Computed values

| crystal | space group | system | theory | result | measured |
|---|---|---|---|---|---|
| GeSiSb2As2 | P3m1 | - | HSE06 | calculated E$_{gap}$ 0.23 eV | - |
| NaScTi2Se2S4 | C2/m | - | r²SCAN | cell volume per atom 23.3 Å3/atom | - |
| Ir$_{15}$AcLa$_{15}$TlO$_{48}$ | P1, No. 1 | - | r2SCANh | calculated E$_{gap}$ 1.92 eV | - |
| V5O9 | P-1 | - | r²SCAN | G 65 GPa; Young's modulus (Y) 163 GPa | - |
| Al$_2$Pt$_3$Pd$_2$ | Ibam, No. 72 | - | r²SCAN | ρ 13.55 g/cm³; decomposition energy ΔE$_d$ (compound minus competing phases) 32 meV/atom; E$_{coh}$ 5.39 eV per atom; DOS at the Fermi level 0.40 per eV per atom | - |
| Rb4Ta5W10N20 | Amm2 | - | r²SCAN | cell volume per atom 12.0 Å3/atom | - |
| MoIn$_{31}$O$_{32}$ | P4mm, No. 99 | - | r²SCAN | cell volume per atom 18.2 Å3/atom | - |
| Cr$_3$Co$_2$O$_{12}$ | Pbcn, No. 60 | - | HSE06 | calculated E$_{gap}$ 2.78 eV | - |
| ThBaS$_3$ | Pnma, No. 62 | - | r²SCAN | calculated E$_{gap}$ 1.91 eV | - |
| Ti$_3$Sc$_2$Ge$_3$ | P6$_3$/mcm, No. 193 | (11-22) facet | r²SCAN | surface formation energy 1.44 J/m^2 | - |
| Mo$_2$TaC$_3$ | P-62m, No. 189 | - | r²SCAN | bulk modulus 342 GPa | - |
| double perovskite TaInCa$_2$O$_6$ | - | - | HSE06 | heat of formation -2.78 eV per atom | - |
| InNb$_2$C | R-3m, No. 166 | - | PBEsol | G 76 GPa; Young's modulus (Y) 198 GPa | - |
| Y3CuSiS7 | P63 | - | r²SCAN | G 38 GPa; Young's modulus (Y) 97 GPa | - |
| Sn$_3$TiF$_{12}$ | P-1, No. 2 | - | r²SCAN | magnetic moment per atom 0.00 μB/atom | - |
| Pt$_3$Te$_2$ | R32, No. 155 | - | r²SCAN | bulk modulus 118 GPa | - |
| Nb$_6$I$_{13}$F | Cc, No. 9 | - | r2SCAN+rVV10 | G 10 GPa; Young's modulus (Y) 25 GPa | - |
| Sc$_2$PS | R-3m, No. 166 | - | r2SCAN+rVV10 | G 73 GPa; Young's modulus (Y) 177 GPa | - |
| CdMgO$_2$ | Pna2$_1$, No. 33 | - | r²SCAN | magnetic moment per atom 0.00 μB/atom | - |
| Sc$_2$AsP | P6$_3$/mmc, No. 194 | (10-10) facet | r²SCAN | surface formation energy 1.06 J/m^2 | - |
| Ag$_8$Pt$_{33}$Ni$_{18}$Mg | P-3m1, No. 164 | - | r²SCAN | cell volume per atom 14.4 Å3/atom | - |
| AlCuTe$_2$ | P-42m, No. 111 | - | HSE06 | calculated lowest direct bandgap 0.96 eV | AlCuTe2 (I-42d): band gap 2.06 eV |
| CrSnF7 | Imma | - | r²SCAN | heat of formation -2.82 eV per atom | - |
| InN | P6$_3$mc, No. 186 | - | r2SCAN+rVV10 | bulk modulus 144 GPa | InN (wurtzite, P63mc): bulk modulus 144 GPa (X-ray diffraction) |
| WBe$_3$N$_4$ | P-43m, No. 215 | - | HSE06 | calculated E$_{gap}$ 4.51 eV | - |
| AlZnLiS$_3$ | Cmc2$_1$, No. 36 | - | HSE06 | calculated lowest direct bandgap 3.99 eV | - |
| Bi$_3$GeVMoO$_{12}$ | Cc, No. 9 | (010) facet | r²SCAN | surface formation energy 0.47 J/m^2 | - |
| LaNaSi$_4$ | P-3m1, No. 164 | - | r²SCAN | heat of formation -0.31 eV per atom | - |
| alpha-V$_2$Cu$_2$O$_7$ | - | (110) facet | r²SCAN | surface formation energy 0.49 J/m^2 | - |
| Ba12Ga3AlTe2O24 | Amm2 | - | r2SCAN+rVV10 | ρ 6.45 g/cm³; decomposition energy ΔE$_d$ (compound minus competing phases) 30 meV/atom; E$_{coh}$ 5.36 eV per atom | - |
| HfAlAgSe$_4$ | P4$_1$22, No. 91 | - | HSE06 | cell volume per atom 23.9 Å3/atom | - |
| MgNa$_2$SbI | P4/nmm, No. 129 | - | HSE06 with spin-orbit coupling | difference between the direct and fundamental band gaps (HSE06+SOC) 0.00 eV; HSE06 band gap reduction due to spin-orbit coupling 0.18 eV | - |